W4Mo5 [I4/mmm], (110) surface, 13.3 Å film
functional: DFT-r2SCAN
density of states within about 0.2 eV of the Fermi level: 0.618 states/eV per atom

Sc5HfZn6 [Cmmm]
functional: DFT-r2SCAN
lattice constant a: 4.693 Å
lattice constant b: 14.12 Å
lattice constant c: 6.635 Å
density: 6.011 g/cm³
mean distance to the nearest neighbour: 2.862 Å
shortest distance between two atoms: 2.848 Å

tin dichloride (SnCl2) [C2/m], 2D sheet, number of layers: 2
functional: DFT (LDA)
calculated smallest direct gap: 2.333 eV
experiment: bulk SnCl2 (Pnma): band gap = 3.9 eV (300 K, diffuse reflectance)

RhAuSn2 [P-3m1], (10-10) surface, 10.8 Å film
functional: DFT-HSE06
work function: 4.36 eV

PtAg [Pmmn], gold substituting for silver, 1 out of 16
functional: DFT-r2SCAN
remark: doubtful: it includes the strain energy of another functional's geometry
substitution energy: 0.09 eV

NaLiC2N2 [Pmc21]
functional: v2-sregTM
remark: doubtful
mean electron mass: 1.87 electron masses

Hf3AlC2 MAX phase [P63/mmc], neutral C vacancy, 36-atom cell, from the pure elements
functional: DFT-r2SCAN
defect formation energy: 3.25 eV

TaSiP, (100) film, about 8 Å thick (on the ordered crystal's own axes), with V for the outermost Ta
functional: DFT (LDA)
calculated band gap: 0.00 eV